Q: What does PET-OMAD-S (machine-learned potential) give for Pb₃Zn₅S₆Te₂ in #156?
A: The V/N is 26.2 A^3/atom.

As measured, unstrained PbSb2O6 (P-31m) has a volume of 14.54 Å³/atom (diffraction).
Q: What does MACE-MPA-0 (machine-learned potential) give for rosiaite (lead metaantimonate) ((0001) biaxial strain, ε = -3%)?
A: The V/N is 14.8 A^3/atom.

Q: What does BEEF-vdW give for Co₃Pd₂ in #123?
A: The V/N is 13.1 A^3/atom.

Task: estimate the GGA-PBEsol result for Pt₂Cu in #227.
Answer: V/N 15.9 A^3/atom

Task: estimate the GGA-PBEsol result for UPdSb in P63/mmc (remark: doubtful: this method may have relaxed the cell to another structure than the given one).
Answer: V/N 19.9 A^3/atom

Q: What does MACE-MPA-0 (machine-learned potential) give for CuAsS₂ in #160?
A: The V/N is 21.8 A^3/atom.

In the lab, unstrained TiO2 (Pnma) shows a volume of 11.43 Å³/atom (diffraction).
Q: What does PET-OMat-S (machine-learned potential) give for ramsdellite titanium dioxide (+2.4% axial strain in the [001] direction)?
A: The V/N is 11.9 A^3/atom.

Q: What does r²SCAN give for BaCoC₂O₆ in #166 (magnetic ordering: ferromagnetic)?
A: The V/N is 12.2 A^3/atom.

When unstrained PdCu3 (Pm-3m) is measured, the volume is 12.56 Å³/atom (diffraction).
Q: What does GGA-PBEsol give for L12 PdCu₃ in #221 (+1.5% axial strain in the [110] direction)?
A: The V/N is 12.3 A^3/atom.

Q: What does PET-OMat-S (machine-learned potential) give for ZrFe₂In₅ in #139?
A: The V/N is 19.7 A^3/atom.

Q: What does r²SCAN give for Na₂PtC₆N₆ in #162 ((0001) biaxial strain, ε = +0.5%)?
A: The V/N is 16.9 A^3/atom.

Q: What does r²SCAN give for HfTaV2O6 in R3 (at 20 GPa)?
A: The V/N is 10.4 A^3/atom.